C3H8ON2 (Fdd2): calculated and measured properties

Volume. Calculations give 8.42 Å³/atom with r²SCAN+rVV10. Experiment gives 9.10 Å³/atom (180 K, diffraction).